First-principles data

| Compound | Space group | Method | Bulk modulus B [GPa] | measured |
|---|---|---|---|---|
| EuIrSn2 | Cmcm | r2SCAN meta-GGA | 78 | - |
| Ca2CrN2 | C2/m, monoclinic | r2SCAN meta-GGA | 88 | - |
| C7H6Cl2O3S | P-1 | r2SCAN+rVV10 | 14 | - |
| BaNdInO4 | P21/c, monoclinic | r2SCAN meta-GGA | 111 | - |
| PtCu2Zn5 | I4/mmm, tetragonal | r2SCAN meta-GGA | 141 | - |
| PbO2 | C2/m | r2SCAN meta-GGA | 69 | PbO2 (P42/mnm): bulk modulus 170 GPa |
| Zr3V2Ge3 | P63/mcm, hexagonal | r2SCAN meta-GGA | 130 | - |
| NdCoSi3 | I4mm, tetragonal | r2SCAN meta-GGA | 126 | - |
| Zr4C3P | P63/mmc, hexagonal | r2SCAN meta-GGA | 203 | - |
| Sc3ZnIn | Cmcm, orthorhombic | r2SCAN meta-GGA | 71 | - |
| two-layer pseudowollastonite (CaSiO3) | - | r2SCAN meta-GGA | 89 | bulk modulus 76 GPa (single crystal, single-crystal XRD in diamond anvil cell to 13.6 GPa) |
| RuAl4 | Cm, monoclinic | r2SCAN meta-GGA | 135 | - |
| Ba3Rh4Sn4 | I-43m | r2SCAN meta-GGA | 76 | - |
| Au3InBi2 | Cmcm, orthorhombic | r2SCAN+rVV10 | 89 | - |
| TbCo4B4 | P42/nmc, tetragonal | r2SCAN meta-GGA | 236 | - |
| TiNiIrAl | F-43m | r2SCAN meta-GGA | 211 | - |
| NaNi(SO4)F·2H2O | P21/m, monoclinic | r2SCAN+U | 50 | - |
| SrBiSb2 | P4/mmm | r2SCAN+rVV10 | 51 | - |
| La5YIn4 | P4/mmm, tetragonal | r2SCAN meta-GGA | 46 | - |
| Ba3P4O13 | P1 | r2SCAN meta-GGA | 54 | - |
| Ta3W2Mo | P4/mmm, tetragonal | r2SCAN meta-GGA | 251 | - |
| SrCa3Ni | Pm-3m, cubic | r2SCAN meta-GGA | 24 | - |
| RuSi64 | P-43m, cubic | r2SCAN meta-GGA | 98 | - |
| KNd(SO4)2·H2O | P21/c | r2SCAN meta-GGA | 37 | - |
| Ba2Pt6AlSi | R-3m, rhombohedral | r2SCAN meta-GGA | 117 | - |
| Ba3Ir4Ge16 | I4/mmm | r2SCAN meta-GGA | 93 | - |
| Ba12FeSi3S20 | Pm, monoclinic | r2SCAN+rVV10 | 46 | - |
| Sr2Zn4Ge3Bi | P-4m2 | r2SCAN meta-GGA | 59 | - |
| ScGa2MoO6 | C2/c, monoclinic | r2SCAN+U | 170 | - |
| Mg3(PO4)2·8H2O | C2/m | r2SCAN+rVV10 | 52 | - |
| AuTeBr8 | P-1 | r2SCAN+rVV10 | 12 | - |
| SrNi(CN)4·5H2O | C2/m, monoclinic | r2SCAN+rVV10 | 26 | - |